Computed values

Al₂NP (No. 160), neutral nitrogen-site vacancy, supercell of 28 atoms
functional: DFT (PBE)
remark: doubtful
calculated widest gap near the Fermi level: 0.229 eV

ZrSn₃S₈ (No. 166), chlorine-for-sulfur substitution (next to 3 Sn), 1/32 substitution
functional: DFT (PBE)
calculated widest gap near the Fermi level: 0.624 eV
calculated gap between filled and empty levels: 0.000 eV

ordered Hf₀.₅Ti₀.₅O₂ (No. 5)
functional: DFT (PBE)
calculated widest gap near the Fermi level: 2.444 eV
calculated gap between filled and empty levels: 2.444 eV
measured: Hf0.5Ti0.5O2 (orthorhombic, Pbcn): optical gap 3.42 eV (film, annealed, indirect allowed transition, XPS Hf:Ti 0.38:0.62, optical absorption)

In₄AlPAs₄ (No. 8), neutral aluminum-on-indium antisite (site 2 of 4), supercell of 30 atoms
functional: HSE06@PBE
calculated widest gap near the Fermi level: 0.841 eV
calculated gap between filled and empty levels: 0.841 eV

AlB₅N₆ (No. 8), neutral oxygen interstitial defect, supercell of 36 atoms
functional: hybrid DFT (HSE06)
calculated widest gap near the Fermi level: 3.461 eV
calculated gap between filled and empty levels: 3.461 eV

MgCdZnO₃ (No. 8)
functional: HSE06@PBE
calculated widest gap near the Fermi level: 2.328 eV
calculated gap between filled and empty levels: 2.328 eV

AlCu₂GaO₄ (No. 164), mercury-for-gallium substitution, 1/4 substitution
functional: hybrid DFT (HSE06)
calculated widest gap near the Fermi level: 1.907 eV
calculated gap between filled and empty levels: 0.000 eV
net spin moment of the cell: 1 μB
largest spin moment on one atom: 0.109 μB
measured: undoped CuAl0.5Ga0.5O2 (alloy, R-3m): band gap 2.84 eV (optical absorption)

GaAl₂BN₄ (No. 6), neutral boron-site vacancy, supercell of 32 atoms
functional: r2SCAN0
calculated widest gap near the Fermi level: 3.117 eV
net spin moment of the cell: 1 μB
largest spin moment on one atom: 0.332 μB

NaOH (No. 57), neutral oxygen-site vacancy, supercell of 24 atoms
functional: PBE0@PBE
calculated widest gap near the Fermi level: 6.070 eV
calculated gap between filled and empty levels: 6.070 eV

NaInSe₂ (No. 166), titanium-for-indium substitution, 25% Ti substitution
functional: WC
remark: doubtful: the moment doesn't fit the electron count, so bands are partly filled on this k-mesh
calculated widest gap near the Fermi level: 0.617 eV
calculated gap between filled and empty levels: 0.000 eV

ordered Si₀.₅Ge₂.₅N₄ (No. 6), neutral oxygen interstitial defect, supercell of 28 atoms
functional: DFT (PBE)
calculated widest gap near the Fermi level: 1.864 eV
calculated gap between filled and empty levels: 1.864 eV

ordered WS₁.₅Se₀.₅ (No. 156), neutral selenium-on-tungsten antisite (next to 6 S), supercell of 24 atoms
functional: hybrid DFT (HSE06)
remark: doubtful
calculated widest gap near the Fermi level: 0.649 eV